Q: What does r²SCAN0 give for antifluorite Rb₂O?
A: The lattice constant a is 6.697 Å.
Experiment gives it a = 6.76 Å (anti-fluorite, 298 K).

Q: What does AM05 give for monazite-type SrSeO₄?
A: The lattice constant a is 6.892 Å, the lattice constant b is 7.403 Å, the lattice constant c is 8.676 Å and the cell angle β is 126.56 degrees.
As measured, it has b = 7.34 Å (single crystal, single-crystal X-ray diffraction, on the paper's own axes).

Q: What does r2SCAN meta-GGA give for SrCrO4 (P21/c)?
A: The lattice constant a is 6.728 Å, the lattice constant b is 7.387 Å, the lattice constant c is 8.593 Å and the cell angle β is 126.56 degrees.
Experimentally, it has a = 7.065, b = 7.376, c = 6.741 Å (monazite-type, P21/n setting, powder XRD, on the paper's own axes).

Task: estimate the vdW-DF3-opt2 result for FeGa₃ (No. 136).
Answer: lattice constant a 6.227 Å and lattice constant c 6.534 Å
Experimentally, FeGa3 (P42/mnm) has a = 6.263, c = 6.556 Å (tP16).

Q: What does optB88-vdW give for tetragonal BaWO₄?
A: The lattice constant a is 5.644 Å and the lattice constant c is 12.718 Å.
As measured, BaWO4 (I41/a) has a = 5.64, c = 12.7 Å (tetragonal).

Task: estimate the vdW-DF-cx result for TmAu₃ (No. 59).
Answer: lattice constant a 4.938 Å, lattice constant b 5.986 Å and lattice constant c 5.072 Å
In the lab, it shows a = 5.068, b = 6.03, c = 4.93 Å (diffraction, on the paper's own axes).

Task: estimate the revPBE result for YNiSb (F-43m).
Answer: lattice constant a 6.404 Å
In the lab, YNiSb (F-43m) shows a = 6.312 Å (diffraction).

Q: What does B3LYP give for α-MnAs?
A: The lattice constant a is 3.862 Å and the lattice constant c is 6.006 Å.
In experiments on it, a = 3.72, c = 5.7 Å (NiAs type, composition may deviate from nominal).

Q: What does PBE+D3 give for half-Heusler ErPdSb?
A: The lattice constant a is 6.480 Å.
As measured, it has a = 6.472 Å (single crystal, single-crystal X-ray diffraction).

Q: What does optB88-vdW give for Li(H₂SeO₃)(HSeO₃) (No. 7)?
A: The lattice constant a is 5.460 Å, the lattice constant b is 7.891 Å, the lattice constant c is 7.123 Å and the cell angle β is 122.25 degrees.

Q: What does r2SCAN meta-GGA give for SrB₄O₇ (No. 31)?
A: The lattice constant a is 10.719 Å, the lattice constant b is 4.429 Å and the lattice constant c is 4.238 Å.
Measurements on it find a = 10.711, b = 4.427, c = 4.235 Å (diffraction, on the paper's own axes).

Task: estimate the PBE+D3 result for Mg₇Si₄O₁₄(OH)₂ (No. 5).
Answer: lattice constant a 10.229 Å, lattice constant b 11.634 Å, lattice constant c 5.682 Å and cell angle β 126.51 degrees

Task: estimate the revTPSS result for D03 Fe₃Ga.
Answer: lattice constant a 5.674 Å
In experiments on it, a = 5.812 Å.

Task: estimate the GGA-PBE result for B2 CoAl.
Answer: lattice constant a 2.852 Å
In experiments on it, a = 2.88 Å (β, B2, CsCl type, phase in Co-Al-W alloys).

Task: estimate the vdW-DF2 result for Ni₃Sn₄ (No. 12).
Answer: lattice constant a 12.886 Å, lattice constant b 4.185 Å, lattice constant c 5.500 Å and cell angle β 103.46 degrees
Experimentally, Ni3Sn4 (C2/m) has a = 12.214, b = 4.06, c = 5.219 Å (diffraction, on the paper's own axes).

Task: estimate the optB88-vdW result for rutile TiO₂.
Answer: lattice constant a 4.622 Å and lattice constant c 2.962 Å
In the lab, TiO2 (P42/mnm) shows a = 4.58 Å (rutile).